Calculated properties

## Ti6ZnSb2 [P-62m]
r2SCAN results
basal-plane ρe-ph at 300 K: 137.0 μΩ-cm
phonon-limited resistivity along the c axis at 300 K: 24.02 μΩ-cm
electron-phonon mass enhancement parameter λ: 0.205
electronic mean free path at T = 300 K: 4.815 nm

## Sc2CS [R-3m], keeping the Sc2NS lattice
PBEsol results
basal-plane ρe-ph at 300 K: 22.14 μΩ-cm
phonon-limited resistivity along the c axis at 300 K: 26.84 μΩ-cm
electron-phonon mass enhancement parameter λ: 0.123
electronic mean free path at T = 300 K: 25.91 nm

## AuAg2Zn [I-4m2]
r2SCAN results
basal-plane ρe-ph at 300 K: 6.178 μΩ-cm
phonon-limited resistivity along the c axis at 300 K: 5.690 μΩ-cm
electron-phonon mass enhancement parameter λ: 0.396
electronic mean free path at T = 300 K: 14.89 nm

## Al3C [R-3m]
PBEsol results
basal-plane ρe-ph at 300 K: 7.909 μΩ-cm
phonon-limited resistivity along the c axis at 300 K: 15.31 μΩ-cm
electron-phonon mass enhancement parameter λ: 0.446
electronic mean free path at T = 300 K: 12.97 nm

## TiTa2Ir [P42/mmc]
r2SCAN results
basal-plane ρe-ph at 300 K: 30.67 μΩ-cm
phonon-limited resistivity along the c axis at 300 K: 23.52 μΩ-cm
electron-phonon mass enhancement parameter λ: 0.395
electronic mean free path at T = 300 K: 4.944 nm

## LaMgGa2Al [I-4m2]
r2SCAN results
basal-plane ρe-ph at 300 K: 48.09 μΩ-cm
phonon-limited resistivity along the c axis at 300 K: 32.54 μΩ-cm
electron-phonon mass enhancement parameter λ: 0.587
electronic mean free path at T = 300 K: 5.291 nm

## YB2C2 [I4/mcm]
r2SCAN results
basal-plane ρe-ph at 300 K: 13.97 μΩ-cm
phonon-limited resistivity along the c axis at 300 K: 17.09 μΩ-cm
electron-phonon mass enhancement parameter λ: 0.489
electronic mean free path at T = 300 K: 10.45 nm
expt.: YB2C2 (P4/mbm): electron–phonon coupling constant 0.4 (polycrystal, by McMillan's formula, McMillan formula with Tc = 1.0 K)

## ZrPdGa [P-6m2], keeping the NbPdGa lattice
r2SCAN results
basal-plane ρe-ph at 300 K: 51.16 μΩ-cm
phonon-limited resistivity along the c axis at 300 K: 12.69 μΩ-cm
electron-phonon mass enhancement parameter λ: 0.579
electronic mean free path at T = 300 K: 4.587 nm

## VTi3C4 [I4/mmm]
r2SCAN results
basal-plane ρe-ph at 300 K: 33.22 μΩ-cm
phonon-limited resistivity along the c axis at 300 K: 25.74 μΩ-cm
electron-phonon mass enhancement parameter λ: 0.541
electronic mean free path at T = 300 K: 4.798 nm

## AuPd5As [P4/mmm]
r2SCAN results
basal-plane ρe-ph at 300 K: 7.786 μΩ-cm
phonon-limited resistivity along the c axis at 300 K: 10.42 μΩ-cm
electron-phonon mass enhancement parameter λ: 0.199
electronic mean free path at T = 300 K: 14.71 nm

## NbPdSi [P-62m]
PBEsol results
remark: doubtful
basal-plane ρe-ph at 300 K: 205.6 μΩ-cm
phonon-limited resistivity along the c axis at 300 K: 124.1 μΩ-cm
electron-phonon mass enhancement parameter λ: 1.397
electronic mean free path at T = 300 K: 1.287 nm

## Mg2PtSi [P63/mmc], keeping the Mg2PtAl lattice
r2SCAN results
basal-plane ρe-ph at 300 K: 10.72 μΩ-cm
phonon-limited resistivity along the c axis at 300 K: 83.92 μΩ-cm
electron-phonon mass enhancement parameter λ: 0.295
electronic mean free path at T = 300 K: 14.95 nm

## Ti2GaC [R-3m]
r2SCAN results
basal-plane ρe-ph at 300 K: 11.77 μΩ-cm
phonon-limited resistivity along the c axis at 300 K: 41.96 μΩ-cm
electron-phonon mass enhancement parameter λ: 0.232
electronic mean free path at T = 300 K: 10.69 nm

## Sc3AuZn3Si2 [P-62m]
r2SCAN results
basal-plane ρe-ph at 300 K: 31.94 μΩ-cm
phonon-limited resistivity along the c axis at 300 K: 15.72 μΩ-cm
electron-phonon mass enhancement parameter λ: 0.135
electronic mean free path at T = 300 K: 14.71 nm

## LaPtZnAl2 [I4mm], keeping the SrPtZnAl2 lattice
PBEsol results
basal-plane ρe-ph at 300 K: 21.59 μΩ-cm
phonon-limited resistivity along the c axis at 300 K: 38.65 μΩ-cm
electron-phonon mass enhancement parameter λ: 0.463
electronic mean free path at T = 300 K: 5.699 nm

## Y3Sb2Se [P-3m1]
r2SCAN results
basal-plane ρe-ph at 300 K: 26.75 μΩ-cm
phonon-limited resistivity along the c axis at 300 K: 36.75 μΩ-cm
electron-phonon mass enhancement parameter λ: 0.274
electronic mean free path at T = 300 K: 9.203 nm

## LuTiGe [P4/nmm]
PBEsol results
basal-plane ρe-ph at 300 K: 36.52 μΩ-cm
phonon-limited resistivity along the c axis at 300 K: 116.3 μΩ-cm
electron-phonon mass enhancement parameter λ: 0.297
electronic mean free path at T = 300 K: 4.176 nm

## V4SiC2S [P-6m2]
r2SCAN results
basal-plane ρe-ph at 300 K: 33.70 μΩ-cm
phonon-limited resistivity along the c axis at 300 K: 41.96 μΩ-cm
electron-phonon mass enhancement parameter λ: 0.540
electronic mean free path at T = 300 K: 3.878 nm

## Zr3Cu2AuAl3 [P-62m]
PBEsol results
remark: doubtful
basal-plane ρe-ph at 300 K: 126.9 μΩ-cm
phonon-limited resistivity along the c axis at 300 K: 113.9 μΩ-cm
electron-phonon mass enhancement parameter λ: 0.409
electronic mean free path at T = 300 K: 5.213 nm

## HfCuAl2 [P4/mmm]
r2SCAN results
basal-plane ρe-ph at 300 K: 12.64 μΩ-cm
phonon-limited resistivity along the c axis at 300 K: 9.803 μΩ-cm
electron-phonon mass enhancement parameter λ: 0.250
electronic mean free path at T = 300 K: 13.39 nm

## Mg3TiRh4 [P4/mmm]
r2SCAN results
basal-plane ρe-ph at 300 K: 6.420 μΩ-cm
phonon-limited resistivity along the c axis at 300 K: 6.312 μΩ-cm
electron-phonon mass enhancement parameter λ: 0.157
electronic mean free path at T = 300 K: 20.63 nm

## Zr4ZnInN2 [P-6m2]
r2SCAN results
basal-plane ρe-ph at 300 K: 61.14 μΩ-cm
phonon-limited resistivity along the c axis at 300 K: 130.7 μΩ-cm
electron-phonon mass enhancement parameter λ: 0.692
electronic mean free path at T = 300 K: 4.250 nm

## Zr3PdAl3Si2 [P-62m]
r2SCAN results
basal-plane ρe-ph at 300 K: 116.8 μΩ-cm
phonon-limited resistivity along the c axis at 300 K: 152.4 μΩ-cm
electron-phonon mass enhancement parameter λ: 1.063
electronic mean free path at T = 300 K: 2.094 nm

## Sc3PdAl3Si2 [P-62m]
r2SCAN results
basal-plane ρe-ph at 300 K: 35.05 μΩ-cm
phonon-limited resistivity along the c axis at 300 K: 60.72 μΩ-cm
electron-phonon mass enhancement parameter λ: 0.406
electronic mean free path at T = 300 K: 6.100 nm

## Zr2NbPd [P4/mmm]
r2SCAN results
basal-plane ρe-ph at 300 K: 24.48 μΩ-cm
phonon-limited resistivity along the c axis at 300 K: 38.30 μΩ-cm
electron-phonon mass enhancement parameter λ: 0.624
electronic mean free path at T = 300 K: 4.064 nm

## InZrPd2 [P4/mmm]
PBEsol results
basal-plane ρe-ph at 300 K: 59.86 μΩ-cm
phonon-limited resistivity along the c axis at 300 K: 90.86 μΩ-cm
electron-phonon mass enhancement parameter λ: 1.045
electronic mean free path at T = 300 K: 3.192 nm
expt.: InZrPd2 (Fm-3m): electron–phonon coupling constant 0.56 (polycrystal, by McMillan's formula, McMillan formula)

## PtCu [P4/mmm], on the lattice of PtPd
r2SCAN results
basal-plane ρe-ph at 300 K: 10.05 μΩ-cm
phonon-limited resistivity along the c axis at 300 K: 15.19 μΩ-cm
electron-phonon mass enhancement parameter λ: 0.416
electronic mean free path at T = 300 K: 8.661 nm

## BaGaSi [P-6m2], keeping the BaCuSi lattice
PBEsol results
basal-plane ρe-ph at 300 K: 70.51 μΩ-cm
phonon-limited resistivity along the c axis at 300 K: 306.8 μΩ-cm
electron-phonon mass enhancement parameter λ: 1.163
electronic mean free path at T = 300 K: 2.272 nm

## LaCoGe3 [I4mm]
PBEsol results
basal-plane ρe-ph at 300 K: 25.63 μΩ-cm
phonon-limited resistivity along the c axis at 300 K: 24.20 μΩ-cm
electron-phonon mass enhancement parameter λ: 0.261
electronic mean free path at T = 300 K: 8.558 nm

## TaZrVN3 [P-6]
r2SCAN results
basal-plane ρe-ph at 300 K: 62.02 μΩ-cm
phonon-limited resistivity along the c axis at 300 K: 46.80 μΩ-cm
electron-phonon mass enhancement parameter λ: 0.538
electronic mean free path at T = 300 K: 4.243 nm

## TaHfInC [P-3m1], keeping the TaNbInC lattice
PBEsol results
basal-plane ρe-ph at 300 K: 25.37 μΩ-cm
phonon-limited resistivity along the c axis at 300 K: 66.02 μΩ-cm
electron-phonon mass enhancement parameter λ: 0.234
electronic mean free path at T = 300 K: 10.79 nm

## NbPdGe [P-62m]
PBEsol results
remark: doubtful
basal-plane ρe-ph at 300 K: 294.8 μΩ-cm
phonon-limited resistivity along the c axis at 300 K: 157.2 μΩ-cm
electron-phonon mass enhancement parameter λ: 1.316
electronic mean free path at T = 300 K: 0.972 nm